According to DFT-r2SCAN, potassium pentafluoroantimonate (Cmcm, orthorhombic) has an optical permittivity ε_opt of 2.34.

According to DFT-r2SCAN, NaBaIrH6 (F-43m) has an optical permittivity ε_opt of 3.47, a lowest optical phonon frequency at Γ of 102 cm⁻¹ and a highest phonon frequency at Γ with the non-analytical term correction of 2039 cm⁻¹.

At the DFT-r2SCAN level, sodium monouranate (Cmmm, orthorhombic) shows an optical permittivity ε_opt of 3.08, a lowest optical phonon frequency of 73 cm⁻¹, a highest phonon frequency at Γ with the non-analytical term correction of 782 cm⁻¹ and a frequency of Na vibrating in phase with its periodic images of 189 cm⁻¹.

According to DFT-r2SCAN, LiPaN₂ (I4₁/amd, tetragonal) has an optical permittivity ε_opt of 7.52, a lowest optical phonon frequency at Γ of 129 cm⁻¹ and a highest phonon frequency at Γ with the non-analytical term correction of 735 cm⁻¹.

According to DFT-r2SCAN, NaGeTaO5 (C2/c) has an optical permittivity ε_opt of 3.71.

According to DFT-r2SCAN, Pb2GeF8 (C2/m) has an optical permittivity ε_opt of 2.67, a lowest optical phonon frequency at Γ of 59 cm⁻¹ and a highest phonon frequency at Γ with the non-analytical term correction of 687 cm⁻¹.

At the DFT-r2SCAN level, potassium bromoplatinite (P4/mmm, tetragonal) shows an optical permittivity ε_opt of 3.03.

At the DFT-r2SCAN level, thallium magnesium trichloride (Pm3̄m, cubic) shows an optical permittivity ε_opt of 3.55.

At the DFT-r2SCAN level, rhombohedral perovskite cesium tribromogermanate shows an optical permittivity ε_opt of 5.17.

At the DFT-r2SCAN level, AgBi₂Se₃Cl (P2₁/m, monoclinic) shows an optical permittivity ε_opt of 13.24.

As measured, Bi2O2Se (I4/mmm) has an electronic permittivity of 13.3 (single crystal, in the basal plane, infrared reflectivity fit). At the DFT-r2SCAN level, bismuth oxyselenide (I4/mmm, tetragonal) shows an optical permittivity ε_opt of 10.95.

At the DFT-r2SCAN level, orthorhombic zinc germanium dinitride shows an optical permittivity ε_opt of 5.52, a lowest optical phonon frequency at Γ of 131 cm⁻¹ and a highest phonon frequency at Γ with the non-analytical term correction of 822 cm⁻¹.